TiVS2Se2 (P3m1) / DFT-LDA / mean density of states in a window of roughly ±0.4 eV centred on E_F: 0.581 states/eV per atom / spin polarisation in the vicinity of the Fermi level: -5.87 % / maximum site-projected spin moment: 0.624 Bohr magnetons
EuPb3 (P4/mmm) / optB88-vdW+U (remark: doubtful) / mean density of states in a window of roughly ±0.4 eV centred on E_F: 0.422 states/eV per atom
SiNbTa2O8 (P-4m2) / DFT (PBE) (remark: doubtful) / mean density of states in a window of roughly ±0.4 eV centred on E_F: 0.642 states/eV per atom
CsMnP (P4/nmm), ferromagnetically ordered / DFT (PBEsol) / mean density of states in a window of roughly ±0.4 eV centred on E_F: 0.827 states/eV per atom / spin polarisation in the vicinity of the Fermi level: -47.00 % / maximum site-projected spin moment: 1.572 Bohr magnetons; vs experimental value: CsMnP (P4/nmm): ordered moment 3.55 μB (powder, for Mn, 5 K, neutron diffraction)